{"compound": "CaMg5Bi4", "space_group": "P-3m1", "method": "r2SCAN+rVV10", "crystallographic density Dx [g/cm3]": 5.80, "formation energy ΔEcp relative to the most competing phases [meV/atom]": 2, "atomisation energy per atom [eV per atom]": 2.65}
{"compound": "Sc4ZrN4", "space_group": "I4/m, tetragonal", "method": "r2SCAN", "net spin moment [μB per atom]": 0.00}
{"compound": "Cu3AsO4", "space_group": "Pc", "system": "no spin", "method": "r2SCAN+U", "crystallographic density Dx [g/cm3]": 5.82}
{"compound": "CaNb2O6", "space_group": "Pbcn", "lab value": "formation enthalpy -2664 kJ/mol, or -3.068 eV/atom (powder, 298.15 K)", "method": "r2SCAN", "ΔHf [eV per atom]": -3.13}
{"compound": "Lu2PtTe", "space_group": "R-3m, rhombohedral", "method": "r2SCAN", "intermediate-to-maximum principal plasma frequency ratio": 0.85, "flat-surface absorptance averaged over the solar spectrum [%]": 55, "daylight transmittance at a film thickness of 10 nm [%]": 59, "localized surface plasmon resonance quality factor −ε1/ε2 at 532 nm": 0.00, "reflectance at 532 nm [%]": 25, "532 nm reflectivity contrast between light polarizations [points]": 1}
{"compound": "AcIn3", "space_group": "Pm-3m, cubic", "method": "PBEsol", "rigidity modulus [GPa]": 27, "elastic modulus (E) [GPa]": 69}
{"compound": "MgPtSn", "space_group": "P63mc", "method": "r2SCAN", "rigidity modulus [GPa]": 12, "elastic modulus (E) [GPa]": 33}
{"compound": "Fe2Ga2AlN5", "space_group": "I-4m2, tetragonal", "method": "HSE06", "calculated minimum direct energy gap [eV]": 2.60, "calculated energy gap including spin-orbit interaction [eV]": 2.27}